{"compound": "YTi2S4I", "space_group": "P4/mmm, no. 123", "system": "-1% (001) biaxial strain", "method": "DFT-PBEsol", "density of states within about 0.2 eV of the Fermi energy [states/eV per atom]": 0.495, "strain energy [meV atom⁻¹]": 3.889, "average in-plane stress (tensile positive) [GPa]": -2.407}
{"compound": "ordered NaTa0.5Nb0.5O3", "space_group": "Imm2, no. 44", "method": "MACE-MPA-0 (machine-learned potential)", "remark": "without LO-TO splitting", "ω_max(Γ) [cm⁻¹]": 927}
{"compound": "Ni7AuIn4", "space_group": "P-6m2, no. 187", "method": "DFT-PBEsol", "reflectance (589 nm) [%]": 46.50, "refractive index n (λ = 589 nm)": 2.357, "k (589 nm)": 2.521, "refractive index n (λ = 193 nm)": 1.347, "k (193 nm)": 2.187}
{"compound": "Ba2SnTiO6", "space_group": "P4/mmm, no. 123", "system": "initial space group P4/mmm", "method": "rigid-ion Morse (force field)", "average volume per atom [Å3/atom]": 13}
{"compound": "Sc2O3", "space_group": "P63/mmc, no. 194", "system": "fixed Ga2O3 cell", "method": "MACE-MPA-0+D3(BJ) (machine-learned potential)", "bulk modulus K [GPa]": 306, "measured": "unstrained Sc2O3 (Ia-3): bulk modulus 188 GPa (isothermal)"}
{"compound": "Ge2As2Te5", "space_group": "P-3m1", "system": "+1% uniaxial strain along [0001]", "method": "r2SCAN+rVV10", "average volume per atom [Å3/atom]": 28}
{"compound": "Hf2Co2Cu", "space_group": "P4/mbm, no. 127", "method": "DFT-HSE06", "remark": "doubtful: it relaxed to a cell whose proportions differ from the given one's by over 8%", "E_f [eV atom⁻¹]": 0.0}
{"compound": "C2N4O4Se3", "space_group": "C2/c, no. 15", "method": "DFT-r2SCAN", "conduction-band effective mass [m₀]": 2.51}